Calculated properties

DFT-PBE gives In2GaAs3 (I-4m2) (-2.4% biaxial strain in the (001) plane, other dimensions held) a mean nearest-neighbor separation of 2.553 Å, a minimum distance from In to its nearest neighbors of 2.613 Å and a longest In–neighbour distance in the first coordination sphere of 2.619 Å.
DFT-r2SCAN predicts that O3Y2 (P42/mcm) (lattice parameters set to Bi2O3 values) has a mean nearest-neighbor separation of 2.270 Å and a mean Y-site bond distance (CN = 6) of 2.332 Å.
DFT-PBE predicts that AlCu2O4Sc (P-3m1) has a ΔEf of -2.16 eV per atom.
PET-OMAD-S+D3(BJ) (machine-learned potential) predicts that ordered Ba0.5Sr0.5TiO3 (Amm2) (+3% equibiaxial strain in (001), other strain components zero) has a strain energy of 25.19 meV per atom and an average in-plane stress (σxx + σyy)/2 (tensile > 0) of 10.36 GPa.
DFT-PBE gives Cu4Pb2Zr3 (P-62m) (remark: doubtful: it includes the strain energy of another functional's geometry) a ΔEf of -0.10 eV per atom.
DFT-PBE predicts that MgMn6Sn6 (P6/mmm) has a volume per atom of 17.7 Å³ per atom.
DFT-PBEsol predicts that ordered ScGa0.5Al0.5O3 (P-6m2) (biaxially strained by -2.4% in the (11-20) plane) has a lattice strain perpendicular to the (11-20) planes of 2.499 %.
DFT-PBEsol gives K4TiSe4 (P-43m) (remark: doubtful) an average electron effective mass of 1.67 m0.
DFT-PBEsol gives a sheet of NbS5SeW2 (ε = +3% along the shortest lattice translation, zero transverse strain) a near-Fermi-level density of states (DOS, window half-width ≈ 0.2 eV) of 0.318 states/eV per atom.
PET-OMat-S (machine-learned potential) gives ordered Ba0.5Sr0.5CrO3 (Fm-3m) (biaxially strained by +1% in the (001) plane) a strain energy of 0.910 meV per atom and an average in-plane stress (σxx + σyy)/2 (tensile > 0) of 1.352 GPa.
DFT-PBEsol gives LaCrO3 (R-3c) (+1.5% uniaxial strain along [0001]) a lattice parameter along the a axis of 5.454 Å, a cell length c of 13.32 Å, a volumetric mass density of 6.938 g/cm³, a mean nearest-neighbor separation of 2.044 Å, a minimum distance from La to its nearest neighbors of 2.414 Å and a longest La–neighbour distance in the first coordination sphere of 2.739 Å. In experiments on unstrained LaCrO3 (R-3c), a = 5.53, c = 13.354 Å (diffraction). In experiments on unstrained LaCrO3 (perovskite, Pnma), the density is 6.74 g/cm³.
r²SCAN+rVV10 gives C5Ge2Si5 (P3m1) (P = 2 GPa) a dilatation ΔV/V of -2.692 %.
DFT-r2SCAN gives C3GePb4 (P-4m2) (P = 2 GPa) a lattice parameter along the a axis of 3.839 Å, a cell length c of 11.53 Å, a volumetric mass density of 9.162 g/cm³, a mean nearest-neighbor separation of 2.358 Å, a minimum distance from Ge to its nearest neighbors of 2.687 Å and a longest Ge–neighbour distance in the first coordination sphere of 2.687 Å.
DFT-PBEsol predicts that hcp Re (P63/mmc) (biaxially strained by +0.75% in the (0001) plane) has a volume per atom of 14.7 Å³ per atom. Experimentally, unstrained Re (P63/mmc) has a volume of 14.71 Å³/atom (diffraction).
DFT-PBE gives TiAl3C3 (P63/mmc) (+2% biaxial strain in the (0001) plane, other dimensions held) (remark: doubtful: the average over energy may be far from the value at the Fermi level itself, and can even change the other way) a near-Fermi-level density of states (DOS, window half-width ≈ 0.4 eV) of 0.238 states/eV per atom.
DFT-PBE gives HfNb3Si3Ge (Pm) (+1% uniaxial strain along [010]) a calculated band-gap energy of 0.00 eV.
DFT-PBE gives In2AsSb (P3m1) (on the lattice of In2PSb) a bulk elastic modulus of 53 GPa.
DFT-PBEsol gives Co5Ir (C2/m) (+0.5% [100] uniaxial strain) a longest Ir–neighbour distance in the first coordination sphere of 2.541 Å and an average Poisson strain of -0.104 %.
DFT-PBEsol predicts that Pt2Si (P-62m) (biaxially strained by +1.2% in the (0001) plane) has a volume per atom of 14.4 Å³ per atom. When unstrained Pt2Si (I4/mmm) is measured, the volume is 15.49 Å³/atom (diffraction).
PET-OMat-S (machine-learned potential) gives bcc Fe (Im-3m) (+2.4% [001] uniaxial strain) a strain energy of 2.847 meV per atom and a uniaxial stress σ (positive in tension) of 3.282 GPa.
DFT-PBEsol gives Cd2MnO6Si (Fm-3m) (remark: not the ground state) a calculated band-gap energy of 0.43 eV.
DFT-PBEsol gives HfN3WZr (P3m1) a volume per atom of 11.0 Å³ per atom.
LAK gives HgY (Pm-3m) a near-Fermi-level density of states (DOS, window half-width ≈ 0.2 eV) of 0.714 states/eV per atom and a mean magnitude of the group velocity on the Fermi surface of 5.366 10⁵ m/s.
CHGNet 0.3.0 (machine-learned potential) gives cubic LaFeO3 (Pm-3m) (at 6 GPa) a volume per atom of 11.9 Å³ per atom. As measured, LaFeO3 (Pnma) at ambient pressure has a volume of 12.14 Å³/atom (275 K, diffraction).
SCAN predicts that O4RuW (Cmmm) (P = 8 GPa) has a near-Fermi-level density of states (DOS, window half-width ≈ 0.2 eV) of 0.366 states/eV per atom.
DFT-PBEsol predicts that RuBi2FeO6 (R3) has a near-Fermi-level density of states (DOS, window half-width ≈ 0.2 eV) of 0.674 states/eV per atom, a near-EF spin polarization of 21.78 % and a highest spin moment of any atom of 3.598 μ_B.
CHGNet 0.3.0 (machine-learned potential) gives Fe5NiO8 (R-3m) (biaxially strained by +0.75% in the (10-10) plane) (remark: not the ground state) a volume per atom of 11.2 Å³ per atom.
DFT-PBE gives Li8VO6 (R-3) (on the lattice of Li8HfO6) (remark: doubtful) a near-Fermi-level density of states (DOS, window half-width ≈ 0.4 eV) of 0.235 states/eV per atom and a near-EF spin polarization of 99.33 %.
DFT-PBEsol predicts that CsCl-type LaHg (Pm-3m) has a volume per atom of 28.3 Å³ per atom. In the lab, it shows a volume of 28.85 Å³/atom (diffraction).
DFT-PBEsol predicts that Ni has a near-Fermi-level density of states (DOS, window half-width ≈ 0.2 eV) of 1.624 states/eV per atom, a mean magnitude of the group velocity on the Fermi surface of 2.903 10⁵ m/s, a near-EF spin polarization of -78.78 %, a GH of 109.3 GPa, a modulus of elasticity (Hill average) of 283.4 GPa and an elastic stiffness c11 of 321.6 GPa. Measurements on it find a shear modulus of 76 GPa (typical value), a Young's modulus of 210 GPa (fcc) and a C11 of 250.8 GPa (single crystal, 298 K).
DFT-PBEsol gives ordered Zr0.25Ti0.75Si0.75Ge0.25 (Pm) (biaxially strained by -4.5% in the (001) plane) a near-Fermi-level density of states (DOS, window half-width ≈ 0.2 eV) of 0.400 states/eV per atom, a strain energy of 55.27 meV per atom and an average in-plane stress (σxx + σyy)/2 (tensile > 0) of -13.02 GPa.
DFT-PBEsol gives AuIn3 (P63/mmc) a volume per atom of 23.3 Å³ per atom.